Crystal, Symmetry, Case, expt., Method, Remark, Result
AlGa2In2Sb5, Imm2, -, -, HSE06, -, theoretical E_gap 0.74 eV
SnZr2S2Se4, P3m1, -, -, rVV10, -, theoretical Eg (direct) 0.859 eV
W2Pt2TiHf, Imm2, -, -, PET-OMat-S (machine-learned potential), -, lowest zone-center optical phonon frequency (negative if imaginary) 15.11 cm⁻¹
InP, Cmc21, -, "InP (phase not stated): band gap 1.41 eV (77 K, direct)", r2SCANh, -, theoretical E_gap 1.53 eV
CdO, Fm-3m, -, volume 12.95 Å³/atom (diffraction), r2SCAN+rVV10, -, atomic volume 12.9 Å^3/atom
CdGe2ZnO4, Pm, -, -, PBEsol, doubtful, hole conductivity effective mass (directional harmonic mean) 1.048 m0
Cu3Au-type Ni3Pt, -, "under biaxial strain of +2% in the (110) plane, other dimensions fixed", -, PET-OMat-S (machine-learned potential), -, strain energy per atom 14.26 meV per atom; average in-plane stress (tensile positive) 8.956 GPa
AgAuMg2, P4/mmm, -, -, LDA, doubtful: it includes the strain energy of another functional's geometry, energy difference ΔE with respect to the Fm-3m phase 12.90 meV per atom